[MACE-MPA-0 (machine-learned potential)] NbSiO4 in P2 (remark: doubtful: it relaxed to a cell whose proportions differ from the given one's by over 8%): V/N = 18 Å³ per atom
[rigid-ion Morse (force field)] ZrGe3O8 in P2/c, P2/c order with 50% unlike pairs: V/N = 11 Å³ per atom
[MACE-MPA-0 (machine-learned potential)] Hf3GeO8 in Amm2: V/N = 11 Å³ per atom
[DFT-PBEsol] rhombohedral BiFeO3 in R3c, +2.4% biaxial strain in the (0001) plane: V/N = 12 Å³ per atom; vs experiment: unstrained BiFeO3 (R3c): volume = 12.48 Å³/atom (diffraction)
[SevenNet-0 (machine-learned potential)] Pb2HfTiO6 in Fm-3m, under uniaxial strain of +1.2% in the [110] direction: V/N = 13 Å³ per atom
[MACE-MPA-0 (machine-learned potential)] Pt3PdSi2 in Amm2, biaxial ε∥ = +2%, (010) plane: V/N = 15 Å³ per atom
[DFT (LDA)] In2TeSe in R3m: V/N = 30 Å³ per atom
[PBE+D3(BJ)] SnPtS4 in P2/m, biaxial ε∥ = -0.75%, (001) plane: V/N = 20 Å³ per atom
[MACE-MPA-0 (machine-learned potential)] Ni3Cu3Sn2 in Amm2, biaxial ε∥ = +1.2%, (001) plane: V/N = 14 Å³ per atom
[DFT-PBE] NbVSe5 in Pmn21: V/N = 29 Å³ per atom
[PET-OMat-S (machine-learned potential)] La2Co3 in Cmce: V/N = 19 Å³ per atom; vs experiment: volume = 19.59 Å³/atom (diffraction)
[SevenNet-l3i5 (machine-learned potential)] PbCdTe2 in P3m1: V/N = 42 Å³ per atom
[BLYP] Zr3Te2S in R32: V/N = 24 Å³ per atom
[DFT (LDA)] Al2PSb in R3m, biaxial ε∥ = +0.5%, (0001) plane: V/N = 24 Å³ per atom
[DFT-PBE] Zr2TaMoC4 in C2/m: V/N = 12 Å³ per atom
[PET-OMat-S (machine-learned potential)] L21 NbFe2Al, biaxial ε∥ = +1.5%, (001) plane: V/N = 13 Å³ per atom
[rigid-ion Morse (force field)] GeSiO4 in Imm2: V/N = 20 Å³ per atom
[PET-MAD-S 1.6 (machine-learned potential)] RuRhAl2 in Fm-3m: V/N = 13 Å³ per atom
[GFN1-xTB (tight binding)] rutile-type ruthenium dioxide, under uniaxial strain of +0.5% in the [001] direction: V/N = 11 Å³ per atom; vs experiment: unstrained RuO2 (P42/mnm): volume = 10.46 Å³/atom (diffraction)
[DFT (LDA)] Sn3GeSe4 in Imma: V/N = 25 Å³ per atom
[PET-OMAD-S (machine-learned potential)] Ti8C5 in R-3m: V/N = 12 Å³ per atom
[SevenNet-0 (machine-learned potential)] PtAgCu2 in P2/m, biaxial ε∥ = -1%, (001) plane: V/N = 14 Å³ per atom
[SevenNet-l3i5 (machine-learned potential)] Ga4P3As in Amm2: V/N = 21 Å³ per atom
[DFT-PBE] SiGe in P3m1: V/N = 22 Å³ per atom
[PET-OMAD-S (machine-learned potential)] ZrTi7N8 in P2/m: V/N = 10 Å³ per atom
[MACE-MPA-0 (machine-learned potential)] B1 potassium bromide, at 2 GPa: V/N = 34 Å³ per atom; vs experiment: KBr (Fm-3m) at ambient pressure: volume = 35.94 Å³/atom (diffraction)
[PBE+D3(BJ)] K3TeF in Pm-3m, biaxial ε∥ = +2.4%, (001) plane: V/N = 30 Å³ per atom
[DFT-PBE] zinc blende ZnS, biaxial ε∥ = +1%, (001) plane: V/N = 20 Å³ per atom; vs experiment: unstrained ZnS (F-43m): volume = 19.84 Å³/atom (diffraction)
[MACE-MPA-0 (machine-learned potential)] InGa4AlN6 in P3m1: V/N = 12 Å³ per atom
[PET-OMat-S (machine-learned potential)] Si2GeC in P1: V/N = 15 Å³ per atom
[PET-OMat-S (machine-learned potential)] LaGaAs in I-4m2, biaxial ε∥ = -1%, (100) plane: V/N = 24 Å³ per atom
[DFT-PBE] Ba2AlTaO6 in P4/mmm: V/N = 13 Å³ per atom